formula  symmetry  system  method  remark  result  experimental value
Sn2ZrHfSe8  -  2D sheet, biaxial strain ε∥ = +3%  PBEsol  -  vacuum work function 6.00 eV  -
rhombohedral NiCo3Mn  R3m  pressure: 4 GPa  r²SCAN  -  magnetization M 1.74 μB/atom  -
zinc-blende magnesium monoxide  -  -  PBEsol  -  GH 46.23 GPa; isotropic Young's modulus in the Voigt–Reuss–Hill (VRH) scheme 123.1 GPa; c11 147.8 GPa; c12 108.8 GPa; c44 81.34 GPa  MgO (Fm-3m): shear modulus 130.8 GPa, Young's modulus 332 GPa (polycrystal)
hexagonal cadmium monosulfide  P6_3/mmc  -  HSE06@PBE  -  calculated min. direct gap 1.407 eV  CdS (hexagonal, P63mc): band gap 2.42 eV
SnGe  C2/m  +0.75% biaxial strain in the (001) plane  PET-OMAD-S (machine-learned potential)  -  strain energy per atom 0.799 meV/atom; mean in-plane normal stress in the tension-positive convention 0.750 GPa  -
tetragonal WNbO5  I4mm  -  r²SCAN  doubtful: it includes the strain energy of another functional's geometry  formation energy per atom -2.36 eV per atom  -
orthorhombic NbPb2ScO6  Amm2  -1% (001) biaxial strain  WC  doubtful  me* 0.98 m0  -
rhombohedral AgBiO2  R-3m  -  HSEsol  -  calculated min. direct gap 3.058 eV  -
orthorhombic AlGa2AsSb2  Imm2  -  r²SCAN  -  volume 26.9 Å³/atom  -
tetragonal InMg  P4/mmm  -1% (110) biaxial strain  PBE  -  cell parameter a 3.257 Å; unit-cell edge length c 4.387 Å; ρ_calc 4.965 g/cm^3; nearest-neighbor distance averaged over all atoms 3.165 Å; min. Mg–1NN distance 3.165 Å; distance from magnesium to the furthest atom in its first coordination sphere 3.257 Å  unstrained InMg (P4/mmm): a = 3.239, c = 4.392 Å (diffraction)
cubic nickel cobalt oxide  Fd-3m  -  PBE  doubtful: it includes the strain energy of another functional's geometry  formation energy per atom -0.98 eV per atom  -
orthorhombic Al8Cu3Pt  C222  -1% (100) biaxial strain  PBEsol  -  mean density of states in a window of roughly ±0.4 eV centred on EF 0.383 states/eV per atom; mean in-plane normal stress in the tension-positive convention -2.333 GPa  -
Au2NiSn  F-43m  -  PBEsol  -  formation energy per atom 0.00 eV per atom  -
cubic lithium hydride  Fm-3m  -  PBEsol  -  low-frequency dielectric constant 14.0  static permittivity 13.2 (298 K, lithium-6 isotope)
SnGe2N4  R3m  -  PBEsol  -  calculated E_gap 1.00 eV  -
trigonal PbSi2C3  P3m1  pressure: 3 GPa  PBEsol  -  relative change in volume ΔV/V0 -1.708 %  -
NbSiC2  P-4m2  Pm order with 67% unlike pairs  PET-OMat-S (machine-learned potential)  -  energy relative to the ordered R3m structure 74.41 meV/atom  -
monoclinic Cr2Ta2CN3  C2/m  -  r²SCAN  -  calculated E_gap 0.00 eV  -
rhombohedral HfNiO3  R-3  using the NiTiO3 cell parameters  PBE  -  nearest-neighbor distance averaged over all atoms 1.975 Å; average distance from the Hf site to its 6 nearest neighbors 2.058 Å  -
monoclinic AlInRb6O6  Cm  -  PBE  -  average distance from the In site to its 4 nearest neighbors 2.110 Å  -
orthorhombic Ni4Sm7Eu4Mg9  Cmmm  -  PBE+U  -  formation energy per atom -0.14 eV per atom  -
tetragonal ordered InP0.8Sb0.2  I-4  -  mBJ  -  calculated min. direct gap 1.272 eV  -
BiSbTe3  -  2D sheet, biaxial strain ε∥ = +1.5%  HSE06@PBE  doubtful  E_vac − E_VBM 5.34 eV  -
trigonal ordered Na0.75Li0.25S  P3m1  -  r2SCAN0  -  calculated E_gap 3.31 eV  -
hexagonal Ba6LiNaN2  P-6m2  +1% (0001) biaxial strain  PBEsol  -  volume 41.2 Å³/atom  -
rhombohedral BiNaO2  R-3m  -  MACE-MPA-0 (machine-learned potential)  -  c44 22.31 GPa; Poisson's ratio (Voigt–Reuss–Hill average) 0.282; vL (polycrystal) 3.826 km s⁻¹; vt (polycrystal) 2.107 km s⁻¹; Debye temperature from elastic constants 279.1 K  -
hexagonal VTaN2  P-6m2  +1% (0001) biaxial strain  PBEsol  -  volume 9.8 Å³/atom  -
PrHg2  P6/mmm  -  r²SCAN  not the ground state; without LO-TO splitting  ω_max(Γ) 133 cm^-1  -
PtNiGe2  P21/m  +1% biaxial strain in the (001) plane  SCAN  -  volume 14.6 Å³/atom  -
FePt3Ni2  P2/m  +0.8% biaxial strain in the (001) plane  PBEsol  -  volume 13.2 Å³/atom  -
BiSb3Se6  -  sheet  r²SCAN  -  E_vac − E_VBM 5.63 eV  -
monoclinic ordered Ge0.625Si0.375  Cm  -  PBEsol  -  volume 21.8 Å³/atom  -